TPSS predicts that CrS₂ (Fmm2, orthorhombic) has a theoretical band gap of 0.52 eV.
GGA-PBEsol gives Sn3SiC (Cm) a theoretical band gap of 0.00 eV.
mBEEF gives PbS (Cmcm) (remark: doubtful) an extinction coefficient at 589 nm of 0.564.
HSE gives La2Ni2SnSiN2 (P4mm) a bulk elastic modulus of 129 GPa.
PET-OMAD-S (machine-learned potential) predicts that MgCdTe2 (Amm2) (+1% uniaxial strain along [010]) has a V/N of 33.9 A^3/atom.
PET-OMat-S (machine-learned potential) gives Cu₃Pt₄W (I4/mmm, tetragonal) a lowest Γ-point phonon frequency excluding acoustic modes (imaginary reported as negative) of 75.14 cm-1.
vdW-DF2 gives Mn₃CoFe₂ (P2/m, monoclinic) (under biaxial strain of -1.5% in the (010) plane) a DOS within ~0.4 eV of EF of 1.220 states/eV per atom and a maximum local spin moment of 1.303 μB.
GGA-PBEsol predicts that Cr₄SrSe₈ (R-3m, rhombohedral) (ISPIN = 1) has a V/N of 22.1 A^3/atom.
SevenNet-0 (machine-learned potential) gives InZnAsSe (R3m, rhombohedral) a modulus of rigidity (Hill average) of 18.34 GPa, a Hill Young's modulus EH of 48.56 GPa, a c11 of 74.42 GPa, a c12 of 34.51 GPa, a c13 of 29.53 GPa and a c33 of 77.08 GPa.
B3LYP gives Li₂Na₂TlRb₃Te₄ (Fmm2, orthorhombic) a theoretical band gap of 3.23 eV.
GGA-PBEsol predicts that Sn₂InAuNi₈ (P3m1, trigonal) (at a pressure of 16 GPa) has a V/N of 12.3 A^3/atom.
Experimentally, C8H4N2S2 (P21/c) at ambient pressure has a volume of 11.69 Å³/atom (153 K, diffraction). r2SCAN+D4 gives C8H4N2S2 (P21/c) (at 6 GPa) a V/N of 9.3 A^3/atom.
AM05 gives PtSrBr₆ (R-3, rhombohedral) a hole effective mass (harmonic mean over directions) of 1.808 mₑ, a modulus of rigidity (Hill average) of 8.53 GPa, a Hill Young's modulus EH of 23.27 GPa, a c11 of 41.57 GPa and a c12 of 20.38 GPa.
r²SCAN gives Fe₂Y₃B₂N₃ (I4/mmm, tetragonal) (↑↓↑↓ spin stacking of (101) planes) a V/N of 12.1 A^3/atom.
CAM-B3LYP predicts that PtC2O4 (P21/c) has a theoretical minimum vertical band gap of 5.924 eV and a median energy of optical transitions of 12.94 eV.
PET-OMAD-S (machine-learned potential) predicts that Al₃B₃Sb₄As₂ (P3m1, trigonal) (under biaxial strain of -2.4% in the (0001) plane) has a V/N of 20.6 A^3/atom.
MACE-MPA-0 (machine-learned potential) predicts that Ni₂Zr₂GeSb (I-42d, tetragonal) has a bulk elastic modulus of 154 GPa.
PET-OMAD-S (machine-learned potential) predicts that SrInAs (P-6m2) (remark: without LO-TO splitting) has an ω_max(Γ) of 165 cm-1.
r2SCANh predicts that FeY₂BiO₆ (R3, rhombohedral) (remark: not the ground state) has a maximum local spin moment of 4.095 μB.
LDA gives C₁₄H₂₄N₂NiO₁₅P₄ (C2/c, monoclinic) a maximum local spin moment of 1.523 μB.
GGA-PBEsol gives MnSc₂TeO₈ (Cmmm, orthorhombic) (ferromagnetic) a V/N of 11.2 A^3/atom.
r²SCAN predicts that CaSr₂BaTe₄ (P2/m, monoclinic) has a transverse sound velocity vt of the polycrystalline aggregate of 2.142 km/s and a Debye temperature from elastic wave velocities of 210.2 K.
r²SCAN gives Ni₂CoIr₃La₁₈ (P-1, triclinic) a d_max from Ni to its first coordination shell of 2.845 Å.
GGA-PBEsol predicts that Ni₅Mn (P-62m, hexagonal) (under biaxial strain of -2.25% in the (0001) plane) has a DOS within ~0.2 eV of EF of 1.385 states/eV per atom, a spin polarization P close to the Fermi level of -14.83 %, a maximum local spin moment of 2.720 μB, a ΔE vs. the undeformed cell of 14.17 meV atom⁻¹ and a mean in-plane stress σ∥ (positive = tensile) of -10.05 GPa.
LDA gives Zn4SSe3 (P3m1) (remark: doubtful: it includes the strain energy of another functional's geometry) a ΔEf of -0.71 eV per atom.
GGA-PBEsol gives ScMnIr (Imma) a magnetic moment of 0.00 μB per atom.
rev-vdW-DF2 gives AsO₂ (Pmna, orthorhombic) a DOS within ~0.4 eV of EF of 0.044 states/eV per atom, a modulus of rigidity (Hill average) of 22.47 GPa, a Hill Young's modulus EH of 57.58 GPa and a Poisson's ratio (Voigt–Reuss–Hill average) of 0.281.
PBEsol+SOC gives Pd₄MnW (P4/mmm, tetragonal) (remark: not the ground state) a magnetic moment of 0.75 μB per atom.
GGA-PBEsol gives NiInLi₂F₈ (Cmmm, orthorhombic) (at a pressure of 6 GPa) (remark: doubtful) a hole effective mass (harmonic mean over directions) of 4.431 mₑ.
MACE-MPA-0 (machine-learned potential) predicts that Hg₃MgS₂Se₂ (R3m, rhombohedral) ((0001) plane strained biaxially by +2%, remaining dimensions unchanged) has a ΔE vs. the undeformed cell of 6.967 meV atom⁻¹ and a mean in-plane stress σ∥ (positive = tensile) of 1.912 GPa.
LDA gives Mn₇Co (Fm-3m, cubic) (remark: not the ground state; doubtful: it includes the strain energy of another functional's geometry) a ΔEf of -0.01 eV per atom.
HSE predicts that MnRu4Pb3 (I4/mmm) (+1.6% biaxial strain in the (001) plane, other dimensions held) has a DOS within ~0.4 eV of EF of 0.390 states/eV per atom and a maximum local spin moment of 4.410 μB.